DFT results

1. Ag3 Sn1 in Imm2: DFT-PBEsol formation energy per atom 0.0 eV atom⁻¹; vs measured: Ag3 Sn1 (ε, Pmmn): formation enthalpy = -16.7 kJ/mol (298 K, nominal composition Ag0.744Sn0.256, tin solution calorimetry)
2. La1 Pt4 in I4/mmm: LAK reflectance at 589 nm 55.17 %, RI at 589 nm 3.309, extinction coefficient at 589 nm 3.310, RI at 193 nm 1.249, extinction coefficient at 193 nm 2.046
3. Cu1 Ni1 in P-6m2, (3+3) SL: DFT-r2SCAN magnetic moment 0.3 Bohr magnetons per atom
4. Ag1 Ga1 S1 Se1 in Pmm2, (3+3) SL: DFT-r2SCAN volume 23 A^3/atom
5. Mg3 S2 Te2 Zn1 in Pmm2: DFT-HSE06 formation energy per atom -1.1 eV atom⁻¹
6. C2 Ga1 Hf4 In1 in R-3m, (1+1) SL: r²SCAN+SOC density of states within about 0.4 eV of the Fermi energy 0.265 states/eV per atom
7. Ag3 Pt1 in Pm-3m: DFT (LDA) (remark: doubtful) density of states within about 0.4 eV of the Fermi energy 0.308 states/eV per atom
8. Cu2 Ga1 In1 O4 in R-3m, (1+1) SL: PBEsol+U m_e* 0.34 mₑ
9. MgPb2SnSe2S2 in P21/m, 2 + 2 superlattice: DFT-PBEsol (remark: doubtful: the gap is so narrow that the bands may be inverted) m_e* 0.23 mₑ
10. Ni2B in P63/mmc: DFT (LDA) density of states within about 0.4 eV of the Fermi energy 0.594 states/eV per atom
11. WZ GaAs: DFT-r2SCAN volume 23 A^3/atom; vs measured: GaAs (F-43m): volume = 22.59 Å³/atom (diffraction)
12. CsCl-type CoGa: DFT (LDA) volume 11 A^3/atom; vs measured: volume = 11.92 Å³/atom (diffraction)
13. Ta3Nb3GaPt in R-3, 2 + 2 superlattice: PET-OMAD-S (machine-learned potential) volume 17 A^3/atom
14. Nd2 O3 in P-3m1: OFR2 magnetic moment 1.2 Bohr magnetons per atom
15. Pt2AuIn in I4/mmm: SevenNet-l3i5 (machine-learned potential) shear modulus (VRH average) 30.99 GPa, VRH Young's modulus 87.86 GPa, C11 201.9 GPa, C12 153.9 GPa, C13 167.6 GPa, C33 226.5 GPa
16. Co2 Fe1 Mn8 Pt1 in Pm: DFT-PBEsol (remark: doubtful) formation energy per atom 0.0 eV atom⁻¹
17. YErPd2As2P2 in P4mm, 1 + 1 superlattice: PBEsol+SOC (remark: doubtful) density of states within about 0.4 eV of the Fermi energy 1.217 states/eV per atom
18. Ag1 Cd1 P2 Sc1 in P3m1: DFT-PBEsol formation energy per atom -0.5 eV atom⁻¹
19. Br1 Cl1 N1 P1 in Cm, (2+2) SL: PBEsol+D3(BJ) calculated band-gap energy 3.7 eV
20. As1 Nb1 P1 Ta1 in Pm, (2+2) SL: DFT-PBEsol volume 16 A^3/atom
21. V4C2SnGe in P-3m1, 2 + 2 superlattice: DFT-PBEsol density of states within about 0.4 eV of the Fermi energy 0.717 states/eV per atom, shear modulus (VRH average) 100.2 GPa, VRH Young's modulus 254.0 GPa, ν_H 0.268, polycrystalline longitudinal sound velocity 6.690 km s⁻¹, transverse acoustic velocity v_T in polycrystalline form 3.767 km s⁻¹
22. Cu1 Ni1 Y1 Zn1 in R3m: DFT-PBEsol volume 16 A^3/atom
23. Bi1 Ca1 H1 Zn1 in P3m1: DFT-r2SCAN formation energy per atom -0.5 eV atom⁻¹
24. Fe3 Hf4 Ir1 in P4/mmm: DFT (LDA) density of states within about 0.4 eV of the Fermi energy 0.703 states/eV per atom, spin polarization near E_F 18.00 %, shear modulus (VRH average) 60.56 GPa, VRH Young's modulus 165.4 GPa, C11 272.7 GPa, C12 157.9 GPa
25. VFe2Pt2 in C2/m: MACE-MPA-0 (machine-learned potential) volume 14 A^3/atom
26. Sc2NiRuGa2 in Pmma, 1 + 1 superlattice: MS-PBEl (remark: doubtful: it includes the strain energy of another functional's geometry) formation energy per atom -0.6 eV atom⁻¹
27. KGaOTe in Pmm2: PBEsol+D3(BJ) (remark: doubtful: the k-mesh, or the interpolation on it, may be too coarse) density of states within about 0.4 eV of the Fermi energy 0.167 states/eV per atom
28. Au1 Ni8 Sc2 Zn1 in P-4m2, (1+1) SL: WC calculated band-gap energy 0.0 eV
29. Au2 Ni1 Sr1 in R3m: vdW-DF (remark: doubtful: the average over energy may be far from the value at the Fermi level itself, and can even change the other way) density of states within about 0.4 eV of the Fermi energy 0.611 states/eV per atom
30. Ca3SiO in Pm-3m: HSE03 volume 21 A^3/atom; vs measured: Ca3SiO (Pnma): volume = 20.98 Å³/atom (diffraction)
31. Al2 Cu4 Nb1 Ti1 in P4/mmm, (1+1) SL: DFT-r2SCAN density of states within about 0.4 eV of the Fermi energy 0.469 states/eV per atom, spin polarization near E_F 10.03 %, maximum atom-resolved spin moment 0.694 μB
32. Mg1 Pd3 in Pmmn: DFT-HSE06 (remark: doubtful: it includes the strain energy of another functional's geometry) formation energy per atom -0.6 eV atom⁻¹